Simulation summary

Within BEEF-vdW, Zr6Sn3N2 (C2/m, monoclinic) (remark: doubtful: it includes the strain energy of another functional's geometry) is found to have a heat of formation of -0.79 eV per atom.
Within PET-OMat-S (machine-learned potential), Co2NbGe2 (I4/mmm) is found to have a heat of formation of -0.16 eV per atom.
Li3Ge (Fm-3m, cubic) was studied in PBEsol, where its density of states within about 0.2 eV of the Fermi energy equals 0.324 states/eV per atom, its average Fermi velocity equals 7.672 10⁵ m/s, its modulus of rigidity (Hill average) equals 25.49 GPa, its Young's modulus E in the Hill approximation equals 61.45 GPa, its elastic stiffness constant C11 equals 48.22 GPa and its elastic stiffness constant C12 equals 28.05 GPa.
Within optB88-vdW, Sr2Cu2CdGe3 (Amm2) is found to have a volume of 22.9 Å^3/atom.
Within r²SCAN+D3(BJ), TaW3SSe7 (P3m1, trigonal) (-1% uniaxial strain parallel to [11-20]) is found to have a ⟨ε⊥⟩ of 0.188 %.
Hf3ZrS5Se3 (P3m1, trigonal) was studied in HSE03, where its theoretical band-gap energy equals 0.61 eV.
Cr6InP (Pm-3) was studied in HSE06, where its lowest Γ-point phonon frequency excluding acoustic modes (imaginary reported as negative) equals 154.3 cm^-1.
Within PET-OMAD-S (machine-learned potential), In6P4SbAs (C222, orthorhombic) is found to have a volume of 27.2 Å^3/atom.
An isolated sheet of In3GaTe4 (uniaxially strained by +1.5% along a shortest lattice vector, transverse dimensions unchanged) was studied in LDA, where its electron effective mass m* equals 0.15 m₀.
Na3VSSe3 (R3m, rhombohedral) was studied in HSE06, where its elastic stiffness constant C33 equals 12.11 GPa, its elastic stiffness constant C44 equals 6.47 GPa, its Poisson's ratio (Voigt–Reuss–Hill average) equals 0.326, its polycrystalline longitudinal sound velocity equals 2.640 km s⁻¹, its speed of sound (shear waves, polycrystal) equals 1.342 km s⁻¹ and its Debye temperature derived from elastic moduli equals 127.7 K.
Within v2-sregTM, Lu2S2Te (Immm, orthorhombic) (with the lattice vectors of In2S2Te) is found to have a theoretical band-gap energy of 1.26 eV.
Within r2SCAN, W5S6 (P-31c) (on the lattice of Cr5S6) is found to have a theoretical band-gap energy of 0.00 eV.
baddeleyite-type TiO2 (P21/c) (+2% uniaxial strain along [010]) was studied in PET-OMat-S (machine-learned potential), where its volume equals 10.0 Å^3/atom. Experimentally, unstrained TiO2 (P21/c) has a volume of 8.68 Å³/atom (diffraction).
L12 Fe3Ge (+2% equibiaxial strain in (001)) was studied in TPSS, where its density of states within about 0.2 eV of the Fermi energy equals 0.761 states/eV per atom, its average Fermi velocity equals 2.827 10⁵ m/s, its spin polarization ratio near the Fermi energy equals -20.33 % and its highest spin magnetic moment among all atomic sites equals 2.348 μ_B. Measurements on unstrained Fe3Ge (Pm-3m) find an ordered moment of 2.2 μB (for Fe, by magnetisation measurements).
Within r2SCAN, PuO (R-3m, rhombohedral) (+2.4% [1-100] uniaxial strain, lateral dimensions fixed) is found to have a net magnetic moment μ of 0.00 μB per atom.
PbClI (C2/m, monoclinic) was studied in rev-vdW-DF2, where its harmonic mean of the directional hole effective masses equals 1.238 m₀.